Q: What does LDA give for CrAsSiO in Pmmn, no. 59 (spin spiral, turn angle 90°)?
A: The density of electronic states g(E) within roughly 0.4 eV on either side of the Fermi level is 0.335 states/eV per atom, the largest atomic spin magnetic moment is 2.801 Bohr magnetons and the relative energy (ferromagnetic start = 0) is -53.72 meV per Cr atom.

Q: What does PBEsol give for NaScO2 in P6_3/mmc, no. 194?
A: The shear modulus (VRH average) is 65.53 GPa, the modulus of elasticity (Hill average) is 164.1 GPa, the elastic constant C11 is 274.2 GPa, the elastic constant C12 is 69.31 GPa and the elastic constant C13 is 33.84 GPa.

Task: estimate the LDA result for WAgCoCu in F-43m, no. 216 (remark: doubtful).
Answer: density of electronic states g(E) within roughly 0.2 eV on either side of the Fermi level 1.057 states/eV per atom and largest atomic spin magnetic moment 0.480 Bohr magnetons

Q: What does PBEsol give for Ni4Pt4Cu in I4/mmm (+1.5% biaxial strain in the (110) plane)?
A: The magnetic moment per atom is 0.41 μ_B/atom.

Q: What does PBEsol+D3(BJ)-ATM give for CaOF in C2/m, no. 12 ((001)-plane biaxial strain: +3.6%, cell clamped out of plane)?
A: The electron effective mass m* is 1.21 m_e.

Task: estimate the AM05 result for YBO2Se in Cmc2_1, no. 36 (uniaxial [010] strain of -1.2%).
Answer: volume per atom 19.1 A^3/atom

Task: estimate the r²SCAN result for LaAlS3 in R-3c, no. 167 (uniaxial [1-100] strain of +1.5%).
Answer: volume per atom 20.6 A^3/atom

Q: What does revM11 give for rock-salt CdS ((111)-plane biaxial strain: +3.6%, cell clamped out of plane)?
A: The computed bandgap is 5.64 eV.
When unstrained CdS (P63mc) is measured, the band gap is 2.42 eV (bulk).

Q: What does MACE-MPA-0 (machine-learned potential) give for fcc Ag (biaxially strained by -0.75% in the (111) plane)?
A: The volume per atom is 17.9 A^3/atom.
In the lab, unstrained Ag (Fm-3m) shows a volume of 17.06 Å³/atom (diffraction).

Q: What does r²SCAN+rVV10 give for r-BN in R3m (at 1.5 GPa) (remark: doubtful)?
A: The orientationally averaged effective hole mass (harmonic average) is 0.915 m_e.

Task: estimate the PBEsol result for ordered Ge1.5Sn1.5C2 in R3m, no. 160.
Answer: formation enthalpy 0.87 eV/atom

Q: What does PET-OMat-S (machine-learned potential) give for Pt2Cu3 in R-3m?
A: The volume per atom is 13.6 A^3/atom.